Simulation summary

With DFT-PBEsol, we obtain for Te substituting for P (next to 2 Al and 2 Ga) in Ga2AlPAs2 (space group Pm) (1 in 4) a lattice parameter along the a axis of 6.965 Å, a lattice constant b of 4.013 Å, a cell parameter along the c axis of 9.757 Å, a mean distance between the dopant and its 4 nearest neighbours of 2.698 Å and a relative change in volume per atom of 3.749 %. With DFT-PBEsol, we obtain for C40 NbSi2 (space group P6422) a lattice parameter along the a axis of 4.768 Å, a cell parameter along the c axis of 6.566 Å, a mass per unit volume of 5.743 g/cc, a mean nearest-neighbor separation of 2.571 Å and a minimum interatomic distance of 2.555 Å. As measured, it has a = 4.79, c = 6.59 Å and a density of 5.7 g/cm³ (X-ray).